Simulation summary

Calculations on CuPbS3Sc [Cmcm] with r2SCAN+rVV10 yield a calculated minimum direct energy gap of 1.59 eV.
Calculations on CI2Y2 [R-3m] with hybrid DFT (HSE06) yield a calculated minimum direct energy gap of 1.59 eV.
Calculations on As3KMn4 [P4/mmm] with hybrid DFT (HSE06) yield a calculated minimum direct energy gap of 1.18 eV.
With hybrid DFT (HSE06), we obtain for Be2HgTe4Zn [I-4] a calculated minimum direct energy gap of 2.23 eV and a calculated band-gap energy (incl. SOC) of 1.83 eV.
With hybrid DFT (HSE06), we obtain for Cs2Se3Sn [C2/m] a calculated minimum direct energy gap of 2.80 eV.
Calculations on InSI (indium sulfoiodide) [Pmmn] with r2SCAN+rVV10 yield a calculated minimum direct energy gap of 1.82 eV.
Calculations on As2BaCdLi2 [P21/c] with hybrid DFT (HSE06) yield a calculated minimum direct energy gap of 1.33 eV.
With hybrid DFT (HSE06), we obtain for As2Li2O4Th3 [I4/mmm] a calculated minimum direct energy gap of 1.53 eV.
Calculations on F6GaIn2Na [Fm-3m] with hybrid DFT (HSE06) yield a calculated minimum direct energy gap of 4.02 eV.
Calculations on CuRb2S4V [Fddd] with r2SCAN+rVV10 yield a calculated minimum direct energy gap of 1.74 eV.
With r2SCAN+rVV10, we obtain for AsBa2Cl [R-3m] a calculated minimum direct energy gap of 1.39 eV.
Calculations on CsCuZrS3 [Cmcm] with hybrid DFT (HSE06) yield a calculated minimum direct energy gap of 1.52 eV. As measured, it has a band gap of 1.42 eV (diffuse reflectance).